Simulation summary

cubic Pt<sub>7</sub>Mg<sub>4</sub>Si<sub>6</sub> (space group Im-3m) by DFT (r2SCAN) → G 87.0 GPa, E 221 GPa, Poisson's ratio 0.27, ρ<sub>calc</sub> 10.4 g/cm^3, bulk modulus of elasticity 161 GPa, universal anisotropy index (5G_V/G<sub>R</sub> + K<sub>V</sub>/K<sub>R</sub> − 6) 0.00
Li4(O2)9 (space group P21/c) by DFT (r2SCAN) → G 4.2 GPa, E 11.2 GPa, Poisson's ratio 0.34, ρ<sub>calc</sub> 1.68 g/cm^3, bulk modulus of elasticity 9.8 GPa, universal anisotropy index (5G_V/G<sub>R</sub> + K<sub>V</sub>/K<sub>R</sub> − 6) 6.4
tetragonal CoLaB (space group P4/nmm) by r2SCAN+rVV10 → G 43.8 GPa, E 108 GPa, Poisson's ratio 0.23, ρ<sub>calc</sub> 6.51 g/cm^3, bulk modulus of elasticity 59.1 GPa, universal anisotropy index (5G_V/G<sub>R</sub> + K<sub>V</sub>/K<sub>R</sub> − 6) 2.5
tetragonal PtRhW<sub>2</sub> (space group P4/mmm) by DFT (r2SCAN) → G 170 GPa, E 432 GPa, Poisson's ratio 0.27, ρ<sub>calc</sub> 18.5 g/cm^3, bulk modulus of elasticity 320 GPa, universal anisotropy index (5G_V/G<sub>R</sub> + K<sub>V</sub>/K<sub>R</sub> − 6) 1.3
tetragonal Au<sub>3</sub>Cr (space group I4/mmm) by DFT (r2SCAN) → G 42.1 GPa, E 115 GPa, Poisson's ratio 0.36, ρ<sub>calc</sub> 15.7 g/cm^3, bulk modulus of elasticity 141 GPa, universal anisotropy index (5G_V/G<sub>R</sub> + K<sub>V</sub>/K<sub>R</sub> − 6) 0.71
tetragonal ZnIr<sub>5</sub>Sc<sub>4</sub> (space group P4/mmm) by DFT (r2SCAN) → G 89.3 GPa, E 231 GPa, Poisson's ratio 0.29, ρ<sub>calc</sub> 12.6 g/cm^3, bulk modulus of elasticity 188 GPa, universal anisotropy index (5G_V/G<sub>R</sub> + K<sub>V</sub>/K<sub>R</sub> − 6) 0.06
rhombohedral InZn<sub>8</sub>Au<sub>6</sub> (space group R-3) by DFT (r2SCAN) → G 22.6 GPa, E 63.3 GPa, Poisson's ratio 0.40, ρ<sub>calc</sub> 11.3 g/cm^3, bulk modulus of elasticity 105 GPa, universal anisotropy index (5G_V/G<sub>R</sub> + K<sub>V</sub>/K<sub>R</sub> − 6) 0.91
triclinic LuNaP<sub>2</sub>S<sub>6</sub> (space group P-1) by DFT (r2SCAN) → G 15.0 GPa, E 38.1 GPa, Poisson's ratio 0.27, ρ<sub>calc</sub> 3.37 g/cm^3, bulk modulus of elasticity 26.1 GPa, universal anisotropy index (5G_V/G<sub>R</sub> + K<sub>V</sub>/K<sub>R</sub> − 6) 1.2
triclinic C<sub>6</sub>H<sub>13</sub>NO<sub>3</sub> (space group P-1) by r2SCAN+rVV10 → G 5.8 GPa, E 14.9 GPa, Poisson's ratio 0.28, ρ<sub>calc</sub> 1.35 g/cm^3, bulk modulus of elasticity 10.3 GPa, universal anisotropy index (5G_V/G<sub>R</sub> + K<sub>V</sub>/K<sub>R</sub> − 6) 3.1
MgMn5O7F (space group R3m) by r2SCAN+U → G 50.7 GPa, E 136 GPa, Poisson's ratio 0.34, ρ<sub>calc</sub> 4.46 g/cm^3, bulk modulus of elasticity 144 GPa, universal anisotropy index (5G_V/G<sub>R</sub> + K<sub>V</sub>/K<sub>R</sub> − 6) 0.68
orthorhombic BiSr<sub>3</sub>P (space group Pnma) by r2SCAN+rVV10 → G 18.1 GPa, E 46.2 GPa, Poisson's ratio 0.28, ρ<sub>calc</sub> 4.53 g/cm^3, bulk modulus of elasticity 34.5 GPa, universal anisotropy index (5G_V/G<sub>R</sub> + K<sub>V</sub>/K<sub>R</sub> − 6) 0.22
tetragonal Cu<sub>3</sub>Pt<sub>4</sub>Si (space group I4/mmm) by DFT (r2SCAN) → G 67.7 GPa, E 184 GPa, Poisson's ratio 0.36, ρ<sub>calc</sub> 15.4 g/cm^3, bulk modulus of elasticity 220 GPa, universal anisotropy index (5G_V/G<sub>R</sub> + K<sub>V</sub>/K<sub>R</sub> − 6) 1.1
Y5Sc3Se8 (space group R-3m) by DFT (r2SCAN) → G 37.7 GPa, E 98.6 GPa, Poisson's ratio 0.31, ρ<sub>calc</sub> 5.56 g/cm^3, bulk modulus of elasticity 84.9 GPa, universal anisotropy index (5G_V/G<sub>R</sub> + K<sub>V</sub>/K<sub>R</sub> − 6) 3.5
tetragonal NiFe<sub>3</sub> (space group P4/mmm) by DFT (r2SCAN) → G 81.6 GPa, E 214 GPa, Poisson's ratio 0.31, ρ<sub>calc</sub> 8.11 g/cm^3, bulk modulus of elasticity 186 GPa, universal anisotropy index (5G_V/G<sub>R</sub> + K<sub>V</sub>/K<sub>R</sub> − 6) 1.0
monoclinic Y<sub>5</sub>Si<sub>4</sub> (space group P2<sub>1</sub>/c) by DFT (r2SCAN) → G 44.2 GPa, E 111 GPa, Poisson's ratio 0.26, ρ<sub>calc</sub> 4.39 g/cm^3, bulk modulus of elasticity 73.7 GPa, universal anisotropy index (5G_V/G<sub>R</sub> + K<sub>V</sub>/K<sub>R</sub> − 6) 0.60; vs experimental value: Y5Si4 (phase not stated): density = 4.51 g/cm³ (X-ray)
monoclinic IrLaC<sub>2</sub> (space group Cc) by DFT (r2SCAN) → G 64.5 GPa, E 172 GPa, Poisson's ratio 0.33, ρ<sub>calc</sub> 9.68 g/cm^3, bulk modulus of elasticity 166 GPa, universal anisotropy index (5G_V/G<sub>R</sub> + K<sub>V</sub>/K<sub>R</sub> − 6) 0.77
hexagonal ordered BaCuSb<sub>0.5</sub>As<sub>0.5</sub> (space group P-6m2) by r2SCAN+rVV10 → G 33.4 GPa, E 83.4 GPa, Poisson's ratio 0.25, ρ<sub>calc</sub> 6.19 g/cm^3, bulk modulus of elasticity 54.7 GPa, universal anisotropy index (5G_V/G<sub>R</sub> + K<sub>V</sub>/K<sub>R</sub> − 6) 0.09
AuCu3-type Sn<sub>3</sub>La by DFT (r2SCAN) → G 24.4 GPa, E 64.3 GPa, Poisson's ratio 0.32, ρ<sub>calc</sub> 7.43 g/cm^3, bulk modulus of elasticity 59.3 GPa, universal anisotropy index (5G_V/G<sub>R</sub> + K<sub>V</sub>/K<sub>R</sub> − 6) 0.86; vs experimental value: Young's modulus = 64 GPa (nanoindentation), bulk modulus = 51.5 GPa (295 K, from elastic constants of the neutron phonon dispersion)
monoclinic AuCuSe<sub>2</sub>S<sub>2</sub> (space group P2<sub>1</sub>/m) by DFT (r2SCAN) → G 25.6 GPa, E 64.2 GPa, Poisson's ratio 0.25, ρ<sub>calc</sub> 6.37 g/cm^3, bulk modulus of elasticity 35.1 GPa, universal anisotropy index (5G_V/G<sub>R</sub> + K<sub>V</sub>/K<sub>R</sub> − 6) 2.3
BaSr2V2O8 (space group R-3m) by DFT (r2SCAN) → G 39.7 GPa, E 103 GPa, Poisson's ratio 0.30, ρ<sub>calc</sub> 4.77 g/cm^3, bulk modulus of elasticity 84.7 GPa, universal anisotropy index (5G_V/G<sub>R</sub> + K<sub>V</sub>/K<sub>R</sub> − 6) 0.31
monoclinic Be<sub>2</sub>KB<sub>3</sub>O<sub>7</sub> (space group C2/c) by DFT (r2SCAN) → G 40.9 GPa, E 99.8 GPa, Poisson's ratio 0.22, ρ<sub>calc</sub> 2.42 g/cm^3, bulk modulus of elasticity 46.6 GPa, universal anisotropy index (5G_V/G<sub>R</sub> + K<sub>V</sub>/K<sub>R</sub> − 6) 2.8
monoclinic Mg<sub>2</sub>Sr<sub>3</sub>P<sub>4</sub> (space group C2/m) by DFT (r2SCAN) → G 35.6 GPa, E 87.3 GPa, Poisson's ratio 0.22, ρ<sub>calc</sub> 3.27 g/cm^3, bulk modulus of elasticity 52.7 GPa, universal anisotropy index (5G_V/G<sub>R</sub> + K<sub>V</sub>/K<sub>R</sub> − 6) 0.26
Cs2LiRuBr6 (space group P-3m1) by r2SCAN+rVV10 → G 8.5 GPa, E 21.9 GPa, Poisson's ratio 0.29, ρ<sub>calc</sub> 4.68 g/cm^3, bulk modulus of elasticity 17.6 GPa, universal anisotropy index (5G_V/G<sub>R</sub> + K<sub>V</sub>/K<sub>R</sub> − 6) 1.2
LaAu2Sn (space group Fm-3m) by DFT (r2SCAN) → G 15.8 GPa, E 44.7 GPa, Poisson's ratio 0.41, ρ<sub>calc</sub> 11.5 g/cm^3, bulk modulus of elasticity 85.5 GPa, universal anisotropy index (5G_V/G<sub>R</sub> + K<sub>V</sub>/K<sub>R</sub> − 6) 0.08
hexagonal GaV<sub>4</sub>SiC<sub>2</sub> (space group P-6m2) by DFT (r2SCAN) → G 131 GPa, E 323 GPa, Poisson's ratio 0.23, ρ<sub>calc</sub> 5.89 g/cm^3, bulk modulus of elasticity 202 GPa, universal anisotropy index (5G_V/G<sub>R</sub> + K<sub>V</sub>/K<sub>R</sub> − 6) 0.38
tetragonal Zn<sub>2</sub>AgMn (space group P4/mmm) by DFT (r2SCAN) → G 38.4 GPa, E 102 GPa, Poisson's ratio 0.33, ρ<sub>calc</sub> 8.14 g/cm^3, bulk modulus of elasticity 101 GPa, universal anisotropy index (5G_V/G<sub>R</sub> + K<sub>V</sub>/K<sub>R</sub> − 6) 2.4
tetragonal RhMnBaAs<sub>2</sub> (space group I-4m2) by DFT (r2SCAN) → G 31.6 GPa, E 81.5 GPa, Poisson's ratio 0.29, ρ<sub>calc</sub> 6.78 g/cm^3, bulk modulus of elasticity 65.0 GPa, universal anisotropy index (5G_V/G<sub>R</sub> + K<sub>V</sub>/K<sub>R</sub> − 6) 0.48
SrPt3O6 (space group Cmmm) by DFT (r2SCAN) → G 65.2 GPa, E 176 GPa, Poisson's ratio 0.35, ρ<sub>calc</sub> 10.3 g/cm^3, bulk modulus of elasticity 198 GPa, universal anisotropy index (5G_V/G<sub>R</sub> + K<sub>V</sub>/K<sub>R</sub> − 6) 0.90
tetragonal AlNiMg<sub>2</sub>La (space group P4/mmm) by DFT (r2SCAN) → G 44.5 GPa, E 108 GPa, Poisson's ratio 0.21, ρ<sub>calc</sub> 4.22 g/cm^3, bulk modulus of elasticity 62.1 GPa, universal anisotropy index (5G_V/G<sub>R</sub> + K<sub>V</sub>/K<sub>R</sub> − 6) 0.92
orthorhombic Pt<sub>2</sub>PdSrO<sub>6</sub> (space group Cmmm) by DFT (r2SCAN) → G 62.7 GPa, E 170 GPa, Poisson's ratio 0.35, ρ<sub>calc</sub> 9.18 g/cm^3, bulk modulus of elasticity 193 GPa, universal anisotropy index (5G_V/G<sub>R</sub> + K<sub>V</sub>/K<sub>R</sub> − 6) 1.1
monoclinic SnCl<sub>4</sub>·5H<sub>2</sub>O (space group C2/c) by r2SCAN+rVV10 → G 7.9 GPa, E 20.7 GPa, Poisson's ratio 0.32, ρ<sub>calc</sub> 2.38 g/cm^3, bulk modulus of elasticity 18.5 GPa, universal anisotropy index (5G_V/G<sub>R</sub> + K<sub>V</sub>/K<sub>R</sub> − 6) 1.3; vs experimental value: density = 2.2 g/cm³ (monoclinic)
trigonal Al<sub>2</sub>LaSi<sub>2</sub> (space group P-3m1) by DFT (r2SCAN) → G 43.2 GPa, E 109 GPa, Poisson's ratio 0.26, ρ<sub>calc</sub> 3.80 g/cm^3, bulk modulus of elasticity 76.9 GPa, universal anisotropy index (5G_V/G<sub>R</sub> + K<sub>V</sub>/K<sub>R</sub> − 6) 0.60